## HgCd2Zn2S5 (R3m, no. 160), +1% (0001) biaxial strain
PBE results
lattice constant a: 4.094 Å
lattice constant c: 49.84 Å
density: 4.934 g/cm³
mean distance to the nearest neighbour: 2.452 Å
shortest distance from Cd to its first shell of neighbours: 2.542 Å
longest distance from Cd to its first shell of neighbours: 2.561 Å

## orthorhombic BaPbO3, uniaxial [100] strain of -0.5%
r2SCAN results
lattice constant a: 6.023 Å
lattice constant b: 8.555 Å
lattice constant c: 6.137 Å
density: 8.244 g/cm³
mean distance to the nearest neighbour: 2.277 Å
shortest distance from O to its first shell of neighbours: 2.173 Å
measured: BaPbO3 (Imma): a = 6.007, b = 8.476, c = 6.063 Å (diffraction, on the paper's own axes); unstrained BaPbO3 (perovskite type): density = 8.352 g/cm³ (X-ray cell volume)

## BaPb3Al2Nb2O12 (I4mm, no. 107)
r2SCAN results
lattice constant a: 5.612 Å
lattice constant c: 15.75 Å
density: 7.974 g/cm³
mean distance to the nearest neighbour: 2.094 Å

## BiSb5Se3Te6, atomically thin sheet, uniaxially strained by +1.5% along a shortest lattice vector
PBEsol results
lattice constant a: 4.237 Å
lattice constant b: 21.65 Å
mean distance to the nearest neighbour: 2.971 Å
height between the outermost atoms: 7.065 Å
shortest distance from Se to its first shell of neighbours: 2.989 Å
longest distance from Se to its first shell of neighbours: 3.047 Å

## TiZrO4 (R-3m, no. 166), at a pressure of 9 GPa
PBEsol results
lattice constant a: 3.471 Å
lattice constant c: 16.61 Å
density: 5.835 g/cm³
mean distance to the nearest neighbour: 2.065 Å
shortest distance from Ti to its first shell of neighbours: 2.021 Å
longest distance from Ti to its first shell of neighbours: 2.095 Å
measured: TiZrO4 (orthorhombic, Pbcn) at ambient pressure: density = 5.15 g/cm³ (theoretical density from unit cell)

## MgMnF4 (Cmmm, no. 65), uniaxial [010] strain of +1%
PBE results
lattice constant a: 6.849 Å
lattice constant b: 6.934 Å
lattice constant c: 3.195 Å
density: 3.397 g/cm³
mean distance to the nearest neighbour: 2.046 Å
shortest distance from Mg to its first shell of neighbours: 2.010 Å

## RuIrSe4 (P2/m)
rVV10 results
lattice constant a: 5.294 Å
lattice constant b: 3.674 Å
lattice constant c: 6.436 Å
density: 8.080 g/cm³
mean distance to the nearest neighbour: 2.532 Å
β of the conventional cell: 90.01 °

## TaMoS4 (P-6m2, no. 187), +1% (0001) biaxial strain
PBE+D3(BJ) results
lattice constant a: 3.259 Å
lattice constant c: 11.97 Å
density: 6.112 g/cm³
mean distance to the nearest neighbour: 2.440 Å
shortest distance from Ta to its first shell of neighbours: 2.457 Å
longest distance from Ta to its first shell of neighbours: 2.457 Å